* tetragonal ReMo$_{4}$Si$_{3}$ (310) surface [I4/mcm, No. 140]: DFT-r2SCAN surface energy 2.58 J/m²
* rhombohedral Mg$_{3}$YAs$_{3}$ [R$\bar{3}$, No. 148]: DFT-r2SCAN density 3.82 g/cm³, energy above competing phases 54 meV/atom, cohesive energy 3.58 eV/atom
* cubic TaRbO$_{3}$ [Fd$\bar{3}$m, No. 227]: DFT-r2SCAN static dielectric constant 84.8 [experimental value: TaRbO3 (Pm-3m): static permittivity 1500 (300 K, LCR meter)]
* tetragonal Ta$_{5}$SiSb$_{2}$ [I4/mcm, No. 140]: r2SCAN+rVV10 density 13.87 g/cm³, energy above competing phases 108 meV/atom, cohesive energy 6.77 eV/atom, states at Fermi level 0.43 per eV per atom
* RbReO4 [F-43m]: PBE0 calculated band gap 6.86 eV
* tetragonal CuNiDySi$_{2}$ [I$\bar{4}$m2, No. 119]: DFT-r2SCAN phonon-limited resistivity at 300 K along the best direction in r2SCAN 8.14 μΩ cm, ratio of the highest to the lowest resistivity by direction in r2SCAN 1.61, phonon-limited resistivity at 77 K by Ziman's formula in r2SCAN 1.50 μΩ cm, rise of the phonon-limited resistivity with temperature at 300 K in r2SCAN 0.382 % per K, Drude lifetime of the electrons at 300 K in r2SCAN 14.7 fs, plasma energy in r2SCAN 5.54 eV
* tetragonal In$_{4}$Zn$_{4}$Ag$_{4}$La [I4/mcm, No. 140]: DFT-r2SCAN volume 20.1 Å³ per atom
* tetragonal AcLaO$_{2}$Te [I4mm, No. 107]: Meep, on r2SCAN+rVV10 with the gap of HSE06 efficiency of a flat lens's zone at 532 nm 67 %